Simulation summary

compound, space group, system, theory, remark, result, experimental value
Tl₂MnGeCl₆, R-3, "neutral native Cl interstitial (Clᵢ), simulation box of 30 atoms", r²SCAN+rVV10, not the ground state, total magnetization of the cell 14 μ_B; max. atomic spin moment m_s 4.429 μ_B, -
Ta₄Mo₃, I4/mmm, "neutral Mo vacancy (V_{Mo}) (site 2 of 2), simulation box of 35 atoms", GGA-PBEsol, -, electronic density of states near the Fermi level (within about 0.4 eV) 0.861 states/eV per atom, -
PbSnO₃, R3c, -, HSE06 hybrid DFT, -, formation energy from the elements -1.42 eV atom⁻¹, -
Fe₆ZnGe, P4/mmm, -, BEEF-vdW, -, calculated band gap 0.00 eV, -
(001) NdY₃S₆ surface, P2₁/m, film 10.6 angstroms in thickness, GGA-PBEsol, -, magnetic moment per atom 0.30 μB per atom, -
V₅Pt₄Pd, P4/mmm, -, BEEF-vdW, -, formation energy from the elements -0.43 eV atom⁻¹, -
(100) Pd₃Ag₄ surface, Immm, film 7.0 angstroms in thickness, DFT-LDA, -, electronic density of states near the Fermi level (within about 0.2 eV) 0.510 states/eV per atom, -
In5AlP4Sb2, Pmm2, "neutral Sb-on-In antisite (next to 2 P and 2 Sb), 24-atom cell, from the pure elements", SOGGA, doubtful: it includes the strain energy of another functional's geometry, formation energy 1.34 eV, -
(10-10) Zr₂NiZn₃ surface, P6₃/mmc, film 8.8 angstroms in thickness, HISS, -, calculated band gap 0.00 eV, -
(110) ordered MgIn₀.₇₅Ga₀.₂₅ surface, P4/mmm, film 9.1 angstroms in thickness, DFT-LDA, -, electronic density of states near the Fermi level (within about 0.2 eV) 0.456 states/eV per atom, -
D019 Fe₃Ge, P6₃/mmc, -, GGA-PBEsol, -, total magnetization of the cell 36.96 μ_B; max. atomic spin moment m_s 2.109 μ_B, "ordered moment = 2 μB (hexagonal kagome, Mn3Sn type, for Fe)"
SrMg₂Au₄Al, R-3m, "neutral Mg vacancy (V_{Mg}), simulation box of 32 atoms", r2SCAN meta-GGA, -, "avg. 1NN radial relaxation around the defect (+ outward, − inward) -0.112 Å; largest host-atom relaxation distance 0.398 Å", -
In₂HgTe₂, P-1, "Cd-for-In substitution (Cd_{In}) (next to 2 Hg and 4 Te), substitution level 1/12", SG4, doubtful: it includes the strain energy of another functional's geometry, substitutional energy 0.05 eV, -
SrHf₂N₃, C2/m, "F-for-N substitution (F_{N}) (4-fold site), substitution level 1/15", r2SCAN meta-GGA, -, cell length a 5.673 Å; b 11.22 Å; lattice constant c 3.575 Å; average of the 4 shortest interatomic distances from the doping site 2.399 Å; relative change in mean atomic volume 0.709 %, -
FeMoO₄Cl, P4/nmm, -, PBEsol+SOC, not the ground state, magnetic moment per atom 0.71 μB per atom, -
Ca3PdAg2, P4/mmm, "Ni substituting for Pd, 1 in 4", GGA-PBEsol, -, electronic density of states near the Fermi level (within about 0.4 eV) 0.574 states/eV per atom, -